Crystal & Space group & Case & Theory & Remark & Result & measured \\
\hline
HgMgO$_{2}$ & R-3m & under uniaxial strain of +2% in the [1-100] direction & HSE06 hybrid DFT & - & mean transverse strain -0.360 % & - \\
Fe2Pd3Cu & P4/mmm & - & EAM (force field) & - & bulk modulus 168 GPa & - \\
AlBGaP$_{3}$ & P3m1 & P = 8 GPa & DFT (PBEsol) & - & lowest optical phonon at the zone centre (negative if imaginary) 69.83 cm⁻¹; mean lattice thermal conductivity at 300 K 35.03 W/(m K); lattice thermal conductivity across the c axis at 300 K 40.95 W/(m K); lattice thermal conductivity along the c axis at 300 K 23.19 W/(m K); mean lattice thermal conductivity at 300 K with a single isotope of each element 36.16 W/(m K) & - \\
Ge2Al3GaO8 & P1 & - & DFT (PBEsol) & - & computed band gap 3.84 eV & - \\
Au$_{2}$GeS$_{4}$Si & Fmm2 & at the lattice parameters of Ag$_{2}$GeSiS$_{4}$ & r2SCAN meta-GGA & without LO-TO splitting & highest zone-center phonon 506 cm-1 & - \\
AsAuIn$_{4}$Sb$_{4}$ & Imm2 & - & DFT (PBEsol) & - & bulk modulus 48 GPa & - \\
Lu2CrO6 & I-42m & +4.5% shear strain between [110] and [001] & r2SCAN meta-GGA & - & static dielectric constant 12.5 & - \\
Ag$_{4}$LaZn & Cmmm & - & r2SCAN meta-GGA & - & density of states within about 0.2 eV of the Fermi level 0.554 states/eV per atom & - \\
Al$_{3}$InP$_{4}$ & Amm2 & P = 1.5 GPa & DFT-LDA & - & computed smallest direct gap 1.321 eV & - \\
MnZn3Te4 & P-42m & - & DFT (PBEsol) & - & volume 28.3 Å³/atom & - \\
CGeSi & C2/m & - & DFT (PBEsol) & - & volume 14.2 Å³/atom & - \\
AlIn2Se2S2 & C2/m & - & mBEEF & - & formation energy -0.57 eV/atom & - \\
Pb$_{2}$Se$_{6}$Sn$_{3}$Zn & C2/m & at the lattice parameters of Pb$_{2}$CdSn$_{3}$Se$_{6}$ & r2SCAN meta-GGA & without LO-TO splitting & highest zone-center phonon 250 cm-1 & - \\
GePbSi$_{3}$ & R3m & - & PET-MAD-S 1.6 (machine-learned potential) & - & shear modulus (Hill average) 35.20 GPa; Young's modulus (Hill average) 89.17 GPa; elastic constant C11 111.4 GPa; elastic constant C12 38.05 GPa; elastic constant C13 35.18 GPa; elastic constant C33 135.4 GPa & - \\
Ga$_{3}$In$_{3}$P$_{4}$Sb$_{2}$ & Cm & - & r²SCAN+D3(BJ)-ATM & - & volume 25.2 Å³/atom & - \\
Al$_{5}$P$_{2}$Sb$_{3}$ & C2 & - & PET-MAD-S 1.6 (machine-learned potential) & - & bulk modulus 61 GPa & - \\
F$_{2}$RaSr & R-3m & - & DFT (PBEsol) & - & bulk modulus 35 GPa & - \\
Ga2AlAsBi2 & P3m1 & - & r2SCAN meta-GGA & - & density 6.303 g/cm³; mean distance to the nearest neighbour 2.604 Å; lattice constant a 4.344 Å; lattice constant c 10.63 Å; mean distance from the Bi site to its 4 nearest neighbours 2.707 Å & - \\
LiAuSn & P63/mmc & - & r²SCAN+rVV10 & - & volume 19.1 Å³/atom & volume = 19.01 Å³/atom (diffraction) \\
Al$_{2}$As$_{3}$In$_{3}$P$_{2}$ & R3m & (0001) in-plane biaxial strain of -0.5% & r2SCAN meta-GGA & - & lowest optical phonon at the zone centre (negative if imaginary) 36.92 cm⁻¹ & - \\
SnP3 & Pmm2 & - & RPA@r²SCAN & doubtful: it includes the strain energy of another functional's geometry & formation energy 0.14 eV/atom & - \\
Ge$_{3}$O$_{8}$Si & P-4 & - & HSE06 hybrid DFT & - & lowest optical phonon at the zone centre (negative if imaginary) 38.90 cm⁻¹ & - \\
AgK$_{2}$O$_{2}$Rb$_{3}$Te & P-4m2 & - & DFT (PBEsol) & - & formation energy -0.99 eV/atom & - \\
Co$_{2}$LaN$_{2}$Sr & P-4m2 & at the lattice parameters of SrLaRh$_{2}$N$_{2}$ & r2SCAN meta-GGA & - & magnetic moment 0.50 μB/atom & - \\
BiCoS & Pmn2$_{1}$ & - & DFT-LDA & - & volume 17.4 Å³/atom & - \\
Cs2NaScH6 & Fm-3m & - & LDA (VWN) & - & hole mass (harmonic mean over directions) 1.401 m_e & - \\
Al$_{3}$As$_{2}$N & I-4m2 & P = 8 GPa & LAK & - & volume 16.9 Å³/atom & - \\
ClK$_{3}$O$_{4}$Te & P-43m & - & r2SCAN meta-GGA & - & computed band gap 3.81 eV & - \\
HfS$_{2}$ & Pca2$_{1}$ & - & MACE-MPA-0 (machine-learned potential) & - & volume 19.8 Å³/atom & - \\
MgCd2HgSe4 & Amm2 & - & HSE06 hybrid DFT & - & computed band gap 1.30 eV & - \\
CoCu$_{2}$ & P-3m1 & - & PBEsol+SOC & - & magnetic moment 0.48 μB/atom & - \\
Ca4Al3CoO10 & C2 & - & r2SCAN meta-GGA & - & volume 11.4 Å³/atom & - \\